{"compound": "tetragonal SiGa", "space_group": "I-4m2, no. 119", "method": "GGA-PBE", "density of states within about 0.2 eV of the Fermi level [states/eV per atom]": 0.446, "mean Fermi velocity [10⁵ m/s]": 11.29}
{"compound": "GaNbO4", "space_group": "Cmmm", "method": "GGA-PBEsol", "lowest optical phonon at the zone centre (negative if imaginary) [cm⁻¹]": 44.98, "mean electronic relative permittivity": 5.660}
{"compound": "tetragonal YScSi", "space_group": "I4/mmm, no. 139", "method": "GGA-PBE", "bulk modulus [GPa]": 74}
{"compound": "SrGa2Se4", "space_group": "Cccm", "method": "GGA-PBEsol", "theoretical smallest direct gap [eV]": 1.825}
{"compound": "tetragonal TiVCN", "space_group": "P4/mmm, no. 123", "system": "+3% uniaxial strain along [001], other dimensions held", "method": "GFN1-xTB (tight binding)", "energy relative to the unstrained cell [meV/atom]": 10.02, "uniaxial stress, positive in tension [GPa]": 10.74}
{"compound": "tetradymite-type Sb2SeTe2", "system": "+3% biaxial strain in the (0001) plane, other dimensions held", "experimental value": "unstrained Sb2SeTe2 (rhombohedral tetradymite-type, R-3m): highest zone-centre phonon 168 cm⁻¹ (300 K, polarised micro-Raman)", "method": "PBE+D3(BJ)", "remark": "without LO-TO splitting", "top optical phonon [cm⁻¹]": 169}
{"compound": "ZnMn2Ti2O8", "space_group": "Cmce", "method": "PBE+U", "energy of formation [eV per atom]": -2.58}
{"compound": "MnSiN2", "space_group": "Pna21", "system": "spins ferromagnetic", "method": "HSE", "net moment [μB per atom]": 1.25}
{"compound": "hexagonal AgCuAl2", "space_group": "P-6m2, no. 187", "system": "+3% biaxial strain in the (10-10) plane, other dimensions held", "method": "LDA", "density of states within about 0.2 eV of the Fermi level [states/eV per atom]": 0.269}
{"compound": "trigonal lanthanum lutetium oxide", "space_group": "P3m1, no. 156", "method": "SevenNet-l3i5 (machine-learned potential)", "elastic constant C11 [GPa]": 191.6, "elastic constant C12 [GPa]": 141.0, "elastic constant C13 [GPa]": 75.90, "elastic constant C33 [GPa]": 139.9, "elastic constant C44 [GPa]": 56.07}
{"compound": "hexagonal Hf2N2S", "space_group": "P6_3/mmc, no. 194", "method": "GGA-PBEsol", "remark": "without LO-TO splitting", "top optical phonon [cm⁻¹]": 634}
{"compound": "monoclinic ZrGeSiO6", "space_group": "P2, no. 3", "system": "at 5 GPa", "method": "GGA-PBE", "lattice constant a [Å]": 5.235, "lattice constant b [Å]": 6.123, "lattice constant c [Å]": 5.576, "density [g/cm³]": 3.014, "mean distance to the nearest neighbour [Å]": 1.689, "shortest distance from Ge to its first shell of neighbours [Å]": 1.729}
{"compound": "monoclinic Al6P2As3Sb", "space_group": "Cm, no. 8", "system": "-0.8% uniaxial strain along [001]", "method": "GFN1-xTB (tight binding)", "remark": "without LO-TO splitting", "top optical phonon [cm⁻¹]": 411}
{"compound": "WGe2", "space_group": "I4/mmm", "method": "GGA-PBE", "density of states within about 0.2 eV of the Fermi level [states/eV per atom]": 0.269, "mean Fermi velocity [10⁵ m/s]": 4.648}
{"compound": "FeSi-type RuSi", "space_group": "P213", "system": "+3% uniaxial strain along [111], other dimensions held", "method": "GGA-PBE", "energy relative to the unstrained cell [meV/atom]": 13.49, "uniaxial stress, positive in tension [GPa]": 10.54}
{"compound": "cubic CoAuCuIn", "space_group": "F-43m, no. 216", "system": "-1.2% biaxial strain in the (110) plane", "method": "LDA", "remark": "doubtful", "net moment [μB per atom]": 0.09}
{"compound": "tetragonal sodium lanthanum titanate", "space_group": "I-42m, no. 121", "method": "GGA-PBE", "remark": "doubtful", "hole mass (harmonic mean over directions) [m_e]": 2.030}
{"compound": "NaBaGaF6", "space_group": "P312", "method": "GGA-PBE", "elastic constant C33 [GPa]": 63.86, "elastic constant C44 [GPa]": 29.37}
{"compound": "monoclinic Ca2ZnGe3H2", "space_group": "Pm, no. 6", "method": "GGA-PBEsol", "theoretical band gap [eV]": 0.00}
{"compound": "fluorite-type lutetium dihydride", "space_group": "Fm-3m, no. 225", "system": "+1% biaxial strain in the (111) plane", "experimental value": "unstrained LuH2 (Fm-3m): highest zone-centre phonon 1200 cm⁻¹ (powder, Raman spectroscopy)", "method": "GGA-PBEsol", "remark": "without LO-TO splitting", "top optical phonon [cm⁻¹]": 1196}
{"compound": "LuTaO4", "space_group": "Cmmm", "method": "SevenNet-0 (machine-learned potential)", "shear modulus (Hill average) [GPa]": 79.23, "Young's modulus (Hill average) [GPa]": 206.8, "Poisson's ratio (Hill average)": 0.305, "longitudinal speed of sound in a polycrystal [km/s]": 5.622, "transverse speed of sound in a polycrystal [km/s]": 2.979, "elastic Debye temperature [K]": 421.4}
{"compound": "orthorhombic KTlAl2F8", "space_group": "Cmmm, no. 65", "system": "+1% biaxial strain in the (001) plane", "method": "GGA-PBEsol", "longest distance from K to its first shell of neighbours [Å]": 2.891, "strain normal to the (001) plane [%]": -0.462}
{"compound": "trigonal CdHgSSe", "space_group": "P3m1, no. 156", "system": "-0.75% uniaxial strain along [11-20]", "method": "GGA-PBE", "volume [Å³ per atom]": 28.4}
{"compound": "3R-MoS2", "space_group": "R3m", "experimental value": "bulk modulus 49 GPa (3-layer polytype, powder, 300 K, synchrotron X-ray diffraction)", "method": "SevenNet-l3i5+D3(BJ) (machine-learned potential)", "bulk modulus [GPa]": 67}
{"compound": "orthorhombic Cs2LiTe3", "space_group": "Cmcm, no. 63", "method": "r²SCAN", "remark": "doubtful: it includes the strain energy of another functional's geometry", "energy of formation [eV per atom]": -0.91}
{"compound": "CuAu-I AlGaAs2", "system": "-1.5% biaxial strain in the (110) plane", "method": "GGA-PBE", "remark": "doubtful", "mean electronic relative permittivity": 11.78}
{"compound": "rhombohedral Al2InGaSe6", "space_group": "R3, no. 146", "method": "SevenNet-0+D3(BJ) (machine-learned potential)", "remark": "without LO-TO splitting", "top optical phonon [cm⁻¹]": 309}
{"compound": "monoclinic HfTi5C3N3", "space_group": "Cm, no. 8", "system": "+3.6% biaxial strain in the (100) plane", "method": "r²SCAN", "lattice constant a [Å]": 13.22, "lattice constant b [Å]": 3.175, "lattice constant c [Å]": 6.364, "density [g/cm³]": 6.349, "mean distance to the nearest neighbour [Å]": 2.110, "shortest distance from N to its first shell of neighbours [Å]": 2.077}
{"compound": "monoclinic SnSi7C8", "space_group": "Pm, no. 6", "system": "+4.5% shear strain between [010] and [100]", "method": "GLLB-SC", "hole mass (harmonic mean over directions) [m_e]": 0.706}
{"compound": "tetragonal Rb3Ca2Cl7", "space_group": "I4/mmm, no. 139", "method": "GGA-PBEsol", "mean electron mass [electron masses]": 0.43}
{"compound": "tetragonal Cs2ZrF4Br2", "space_group": "P4/mmm, no. 123", "system": "-1% uniaxial strain along [001]", "method": "GGA-PBE", "volume [Å³ per atom]": 27.7}
{"compound": "monoclinic Sr4Cd4Pb3Te3", "space_group": "Cm, no. 8", "system": "-3% biaxial strain in the (001) plane", "method": "GGA-PBE", "lattice constant a [Å]": 16.88, "lattice constant b [Å]": 4.376, "lattice constant c [Å]": 14.51, "density [g/cm³]": 6.463, "mean distance to the nearest neighbour [Å]": 3.092, "shortest distance from Pb to its first shell of neighbours [Å]": 2.922}